Q: What does DFT-r2SCAN give for TiBaP2 in No. 166 (on the lattice of BaZrP2)?
A: The lowest zone-centre optic mode frequency (negative when imaginary) is 77.18 cm-1.

Q: What does DFT-PBEsol give for CuLaSb in No. 187 (on the lattice of LaPtSb)?
A: The lowest zone-centre optic mode frequency (negative when imaginary) is 52.62 cm-1.

Task: estimate the DFT-r2SCAN result for Sn4Cu in No. 68 (+1% uniaxial strain along [010]).
Answer: lowest zone-centre optic mode frequency (negative when imaginary) 35.79 cm-1

Task: estimate the DFT-r2SCAN result for Li2NaO9 in No. 44.
Answer: lowest zone-centre optic mode frequency (negative when imaginary) 115.3 cm-1

Q: What does SevenNet-l3i5 (machine-learned potential) give for Ga4PAsSb2 in Pmm2?
A: The lowest zone-centre optic mode frequency (negative when imaginary) is 51.43 cm-1.

Q: What does DFT-r2SCAN give for RhV in No. 10 (+1% biaxial strain in the (001) plane)?
A: The lowest zone-centre optic mode frequency (negative when imaginary) is 119.6 cm-1.

Q: What does DFT-HSE06 give for LaNiP in I41md?
A: The lowest zone-centre optic mode frequency (negative when imaginary) is 90.61 cm-1.

Task: estimate the DFT-HSE06 result for GaNaO2 in No. 166 (+2% biaxial strain in the (0001) plane).
Answer: lowest zone-centre optic mode frequency (negative when imaginary) 164.2 cm-1

Q: What does PET-OMAD-S+D3(BJ) (machine-learned potential) give for CuSc5S8 in No. 216?
A: The lowest zone-centre optic mode frequency (negative when imaginary) is 86.98 cm-1, the direction-averaged lattice contribution to the thermal conductivity at 300 K is 2.798 W/(m K) and the average lattice thermal conductivity of the isotopically pure crystal at 300 K is 2.802 W/(m K).

Task: estimate the DFT-HSE06 result for LaFe2SiP in I4mm.
Answer: lowest zone-centre optic mode frequency (negative when imaginary) 148.5 cm-1

Task: estimate the DFT-HSE06 result for Ru3Zr2Hf in No. 123 (-1.5% uniaxial strain along [001]).
Answer: lowest zone-centre optic mode frequency (negative when imaginary) 86.00 cm-1

Q: What does DFT-r2SCAN give for AlInO2 in No. 33?
A: The lowest zone-centre optic mode frequency (negative when imaginary) is 24.96 cm-1.

Q: What does DFT-HSE06 give for Al3Ru2 in No. 139 (+1% uniaxial strain along [100])?
A: The lowest zone-centre optic mode frequency (negative when imaginary) is 147.5 cm-1.

Q: What does DFT-PBEsol give for ZnS in No. 160 (+3% biaxial strain in the (0001) plane)?
A: The lowest zone-centre optic mode frequency (negative when imaginary) is 56.76 cm-1.

Task: estimate the DFT-r2SCAN result for RbMgSbI6 in P312 (at 4 GPa).
Answer: lowest zone-centre optic mode frequency (negative when imaginary) -25.54 cm-1, average high-frequency dielectric constant 4.925, mean long-wavelength refractive index 2.219 and birefringence Δn (ne − no) -0.139

Q: What does DFT-PBEsol give for Sr2GeO4 in P21/m (at 2 GPa)?
A: The lowest zone-centre optic mode frequency (negative when imaginary) is -32.65 cm-1, the average high-frequency dielectric constant is 3.382 and the mean long-wavelength refractive index is 1.839.

Task: estimate the SG4 result for Pt3W in No. 139 (at 5 GPa).
Answer: lowest zone-centre optic mode frequency (negative when imaginary) 120.2 cm-1

Task: estimate the PET-OMat-S (machine-learned potential) result for PdNi2Al in P4/mmm (-1.5% uniaxial strain along [001]).
Answer: lowest zone-centre optic mode frequency (negative when imaginary) 145.7 cm-1

Task: estimate the DFT-PBEsol result for Sc3SiC in Pm-3m.
Answer: lowest zone-centre optic mode frequency (negative when imaginary) 185.0 cm-1

Q: What does DFT-r2SCAN give for HfBaN2 in No. 122?
A: The lowest zone-centre optic mode frequency (negative when imaginary) is 88.23 cm-1.

Q: What does PET-MAD-S 1.6+D3(BJ) (machine-learned potential) give for Al4InSb4As in No. 8?
A: The lowest zone-centre optic mode frequency (negative when imaginary) is 41.33 cm-1.

Task: estimate the PET-OMat-S (machine-learned potential) result for Cd2Ge2AsP3 in No. 5 (+2% uniaxial strain along [100]).
Answer: lowest zone-centre optic mode frequency (negative when imaginary) 56.11 cm-1

Task: estimate the DFT-r2SCAN result for GeSiO4 in No. 65.
Answer: lowest zone-centre optic mode frequency (negative when imaginary) 196.1 cm-1, direction-averaged lattice contribution to the thermal conductivity at 300 K 55.05 W/(m K) and average lattice thermal conductivity of the isotopically pure crystal at 300 K 57.80 W/(m K)

Task: estimate the DFT-PBEsol result for In4GaP4Bi in No. 44.
Answer: lowest zone-centre optic mode frequency (negative when imaginary) 16.41 cm-1

Task: estimate the PET-MAD-S 1.6+D3(BJ) (machine-learned potential) result for Zn2HgMgS4 in No. 160 (+2.4% biaxial strain in the (0001) plane).
Answer: lowest zone-centre optic mode frequency (negative when imaginary) 28.70 cm-1

Task: estimate the DFT-HSE06 result for GaSn2CuO4 in No. 12 (+3% uniaxial strain along [001]).
Answer: lowest zone-centre optic mode frequency (negative when imaginary) 75.31 cm-1

Q: What does DFT-r2SCAN give for CuTiZr2 in No. 123?
A: The lowest zone-centre optic mode frequency (negative when imaginary) is 112.6 cm-1.

Experiment gives ZnSiAs2 (I-42d) a thermal conductivity of 14 W/(m K) (300 K) and a thermal conductivity of 14 W/(m K) (298 K).
Q: What does DFT-PBEsol give for chalcopyrite ZnSiAs2 in I-42d?
A: The lowest zone-centre optic mode frequency (negative when imaginary) is 70.87 cm-1, the direction-averaged lattice contribution to the thermal conductivity at 300 K is 19.29 W/(m K), the lattice thermal conductivity perpendicular to the c axis at 300 K is 19.63 W/(m K), the c-axis lattice thermal conductivity at 300 K is 18.59 W/(m K) and the average lattice thermal conductivity of the isotopically pure crystal at 300 K is 19.95 W/(m K).

Task: estimate the BLYP result for cubic perovskite MgCsCl3 (at 1 GPa).
Answer: lowest zone-centre optic mode frequency (negative when imaginary) 78.19 cm-1, average high-frequency dielectric constant 2.903, mean long-wavelength refractive index 1.704 and birefringence Δn (ne − no) 0.000

Q: What does DFT-PBEsol give for Cd3PbS4 in No. 8 (on the lattice of PbCd3Se4)?
A: The lowest zone-centre optic mode frequency (negative when imaginary) is 32.52 cm-1.

Q: What does GAM give for InAs in No. 205?
A: The lowest zone-centre optic mode frequency (negative when imaginary) is 45.90 cm-1.

Q: What does DFT-r2SCAN give for PdNiLaAs2 in No. 119 (+1% biaxial strain in the (110) plane)?
A: The lowest zone-centre optic mode frequency (negative when imaginary) is -38.91 cm-1.